DFT results

PBE+D3 gives the (010) surface of InGaAl2Sb4 [Cm] (4.4 Å film) a theoretical energy gap of 1.30 eV.

GGA-PBEsol predicts that HfWCo [Fmmm] has a theoretical energy gap of 0.00 eV.

PBE+D3(BJ) gives WMoS4 [Cm] a theoretical energy gap of 0.81 eV. In experiments on WMoS4 (alloy, P63/mmc), the band gap is 1.4 eV (photoluminescence at ambient conditions).

HSE06@PBE predicts that BaSrF2Cl2 [Imma] has a theoretical energy gap of 7.09 eV.

GGA-PBEsol predicts that a (001)-oriented film of HfPdSi (approximately 11 Å thick, with Ta on the outermost Si sites) has a theoretical energy gap of 0.00 eV.

revTPSS gives MgZnLa4O8 [Cmmm] a theoretical energy gap of 1.47 eV.

HSEsol gives the (010) surface of Cd3Zn2S5 [Cm] (4.0 Å film) a theoretical energy gap of 3.26 eV.

HSEsol predicts that Cd2SeS [Cm] has a theoretical energy gap of 1.77 eV.

r²SCAN predicts that TiNbW2Al12 [I4/mmm] has a theoretical energy gap of 0.00 eV.

GGA-PBE gives the (11-20) surface of Sn3CGe2 [P3m1] (4.1 Å film) a theoretical energy gap of 0.42 eV.

HSE gives CdMgSn2O6 [R3] a theoretical energy gap of 3.16 eV.

GGA-PBE gives GeNi2O4 [Fd-3m] a theoretical energy gap of 0.80 eV.